{"formula": "Na6OTe2", "sg": "P-3m1, #164", "case": "neutral vacant Na site (VNa), 27-atom simulation cell", "xc": "PBEsol", "remark": "doubtful: the moment doesn't fit the electron count, so bands are partly filled on this k-mesh", "calculated largest gap near EF [eV]": 1.502, "calculated occupied-unoccupied gap [eV]": 0.000}
{"formula": "AuLaOS", "sg": "Cmme, #67", "xc": "DD-RSH-CAM+SOC", "calculated largest gap near EF [eV]": 1.875, "calculated occupied-unoccupied gap [eV]": 1.875}
{"formula": "TiS3 (titanium trisulphide)", "sg": "P21/m, #11", "case": "Pt substitutional on S (PtS) (site 1 of 3), on 1 of 24 sublattice sites", "xc": "SG4", "calculated largest gap near EF [eV]": 0.314, "calculated occupied-unoccupied gap [eV]": 0.314, "measured": "undoped TiS3 (P21/m): optical gap 1.0 eV (rounded literature value)"}
{"formula": "Sn2ZrSe6", "case": "neutral Se-on-Sn antisite (SeSn) in a sheet, 36-atom simulation cell", "xc": "HSEsol", "calculated largest gap near EF [eV]": 1.049, "calculated occupied-unoccupied gap [eV]": 1.049}
{"formula": "ZrTl4S4", "sg": "C2/m, #12", "case": "Ca substitutional on Tl (CaTl) (4-fold site), on 1 of 12 sublattice sites", "xc": "optPBE-vdW", "calculated largest gap near EF [eV]": 1.307, "calculated occupied-unoccupied gap [eV]": 0.000}
{"formula": "Al2In2P3As", "sg": "Fmm2, #42", "case": "Si substitutional on Al (SiAl), on 1 of 8 sublattice sites", "xc": "r²SCAN", "calculated largest gap near EF [eV]": 1.468, "calculated occupied-unoccupied gap [eV]": 0.000}
{"formula": "Ti4Bi2NaKO12", "sg": "Amm2, #38", "xc": "HSE06", "calculated largest gap near EF [eV]": 3.922, "calculated occupied-unoccupied gap [eV]": 3.922}
{"formula": "NaAg2AlF6", "sg": "R-3", "xc": "r2SCAN+D3(BJ)", "calculated largest gap near EF [eV]": 2.918, "calculated occupied-unoccupied gap [eV]": 2.918}
{"formula": "cotunnite-type calcium difluoride", "xc": "HISS", "calculated largest gap near EF [eV]": 11.06, "calculated occupied-unoccupied gap [eV]": 11.06, "measured": "CaF2 (Fm-3m): band gap 12.0 eV"}
{"formula": "SnI2O6F2", "case": "ultrathin sheet", "xc": "HLE16", "calculated largest gap near EF [eV]": 3.731, "calculated occupied-unoccupied gap [eV]": 3.731}
{"formula": "ordered AlP0.5As0.5", "sg": "P3m1, #156", "case": "Si substitutional on Al (SiAl) (site 5 of 8), on 1 of 32 sublattice sites", "xc": "HISS", "remark": "doubtful", "calculated largest gap near EF [eV]": 1.401, "net spin magnetization integrated over the cell [μ_B]": 0.500, "largest atomic spin magnetic moment [μ_B]": 0.083}
{"formula": "CoCsC4O4", "sg": "I-4, #82", "xc": "evGW@r2SCAN", "calculated largest gap near EF [eV]": 7.137, "calculated occupied-unoccupied gap [eV]": 7.137}
{"formula": "ordered Cs0.5Rb0.5H", "sg": "P4/mmm, #123", "case": "K substitutional on Cs (KCs), on 1 of 8 sublattice sites", "xc": "PBEsol", "calculated largest gap near EF [eV]": 2.102, "calculated occupied-unoccupied gap [eV]": 2.102}
{"formula": "ordered GaP0.25As0.75", "sg": "P3m1, #156", "case": "neutral P-on-Ga antisite (PGa) (site 7 of 8), 48-atom simulation cell", "xc": "HSE06", "calculated largest gap near EF [eV]": 0.416, "calculated occupied-unoccupied gap [eV]": 0.410, "net spin magnetization integrated over the cell [μ_B]": 0.000, "largest atomic spin magnetic moment [μ_B]": 0.000, "measured": "GaP0.25As0.75 (alloy, F-43m): band gap 1.72 eV (film, photoluminescence)"}
{"formula": "Nb2Ba2O7", "sg": "Cmc21, #36", "case": "Hf substitutional on Nb (HfNb) (6-fold site), on 1 of 8 sublattice sites", "xc": "HISS", "remark": "doubtful", "calculated largest gap near EF [eV]": 2.658}
{"formula": "Ca2VO3", "sg": "Immm", "case": "neutral O vacancy (site 1 of 2), 36-atom cell", "xc": "r²SCAN", "calculated largest gap near EF [eV]": 1.862, "calculated occupied-unoccupied gap [eV]": 1.862}
{"formula": "HfTiGe2O8", "sg": "Cm", "case": "neutral Ge vacancy (site 1 of 2), 36-atom cell", "xc": "r²SCAN", "remark": "doubtful", "calculated largest gap near EF [eV]": 1.905}
{"formula": "Zn5HgTe6", "sg": "R3, #146", "xc": "HSE06", "calculated largest gap near EF [eV]": 1.756, "calculated occupied-unoccupied gap [eV]": 1.756}
{"formula": "Ca3V2O8 (tricalcium divanadate)", "sg": "C2/m, #12", "case": "Ir substitutional on Ca (Ir_Ca) (site 1 of 2), on 1 of 12 sublattice sites", "xc": "HSE06", "remark": "doubtful: the cell's symmetry or starting geometry may have kept it from a lower structure", "calculated largest gap near EF [eV]": 2.676, "calculated occupied-unoccupied gap [eV]": 2.676, "measured": "undoped Ca3V2O8 (R3c): optical gap 3.5 eV (fundamental absorption boundary, optical absorption)"}
{"formula": "CaH2F4", "sg": "Fddd, #70", "case": "neutral vacant F site (VF), 28-atom simulation cell", "xc": "DD-PBE0", "calculated largest gap near EF [eV]": 7.778, "calculated occupied-unoccupied gap [eV]": 7.778, "net spin magnetization integrated over the cell [μ_B]": 1, "largest atomic spin magnetic moment [μ_B]": 0.351}
{"formula": "Al2CS", "sg": "I-42d, #122", "case": "As substitutional on S (AsS), on 1 of 10 sublattice sites", "xc": "DD-RSH-CAM", "calculated largest gap near EF [eV]": 1.404, "calculated occupied-unoccupied gap [eV]": 0.850, "net spin magnetization integrated over the cell [μ_B]": 1, "largest atomic spin magnetic moment [μ_B]": 0.308}
{"formula": "paraelectric barium aluminum oxide", "case": "P substitutional on O (PO) (5-fold site), on 1 of 24 sublattice sites", "xc": "LDA", "calculated largest gap near EF [eV]": 2.697, "measured": "undoped BaAl2O4 (P63): band gap 5.8 eV (approximate)"}
{"formula": "TiHf2SiC4", "sg": "P3m1, #156", "xc": "MS-B86bl", "calculated largest gap near EF [eV]": 0.993, "calculated occupied-unoccupied gap [eV]": 0.993}
{"formula": "Rb2CuVS4", "sg": "Fddd", "case": "Ti substituting for V, 1 in 4", "xc": "r²SCAN", "calculated largest gap near EF [eV]": 1.321, "calculated occupied-unoccupied gap [eV]": 0.000}